First-principles data

YBrClI [P-1, #2], +0.5% [010] uniaxial strain by r²SCAN+D3(BJ) => volume 30 Å³ per atom
CuGeSiP3 [Cm, #8] by PET-OMat-S (machine-learned potential) => volume 19 Å³ per atom
PdLi8 [I4/mmm] by SG4 => volume 17 Å³ per atom
CMn2 [P-3m1, #164] by DFT-HSE06 => volume 11 Å³ per atom
Fe-Co-Ni compound FeCo2Ni [I-4m2, #119] by MEAM (force field) => volume 11 Å³ per atom
ε-Ti2N by SevenNet-l3i5 (machine-learned potential) => volume 12 Å³ per atom [experiment: volume 12.37 Å³/atom (diffraction)]
Sc2CS [R-3m, #166] by r²SCAN-L => volume 15 Å³ per atom
Ta-Ir-Ru-Al compound Ta2Ir5RuAl4 [I4/mmm, #139] by DFT-PBEsol => volume 14 Å³ per atom
Ca-Pd-Ag compound Ca5PdAg4 [P4/mmm, #123], +0.5% [100] uniaxial strain by DFT-r2SCAN => volume 24 Å³ per atom
Hg4SSeTe2 [I-4, #82], ε_biax = +2.4% in the (100) plane by N12 => volume 32 Å³ per atom
LaAlTeSe [Pm, #6], -1.5% [010] uniaxial strain by DFT-HSE06 => volume 27 Å³ per atom
Bi2AlS4Cl [C2/m, #12] by PET-OMAD-S (machine-learned potential) => volume 22 Å³ per atom
Sc-Zr-Pt compound Sc3ZrPt2 [P4/mmm, #123] by MACE-MPA-0 (machine-learned potential) => volume 20 Å³ per atom
Ta-Mo-Co-Al compound TaMoCo3Al3 [Pmm2, #25] by EAM (force field) => volume 14 Å³ per atom
Pd-Cu compound Pd3Cu7 [C2/m, #12], +2.4% [001] uniaxial strain by HISS => volume 13 Å³ per atom
AgInTeSe [P1, #1], P1-type order, 58% pairs of dissimilar atoms by DFT-HSE06 => volume 31 Å³ per atom